Calculated properties

At the revTPSS level, B20 cobalt monogermanide in P2₁3 (shear strain of +3.6% between the [001] and [110] directions) shows a theoretical Eg of 0.00 eV. In the lab, unstrained CoGe (P213) shows a band gap of 0 eV (metallic, no gap).
At the hybrid DFT (HSE06) level, 2H-tin(IV) sulfide in P-3m1 (+2% [1-100] uniaxial strain, lateral dimensions fixed) shows a theoretical Eg of 1.83 eV. As measured, unstrained SnS2 (CdI2 type, berndtite, P-3m1) has a band gap of 2.2 eV.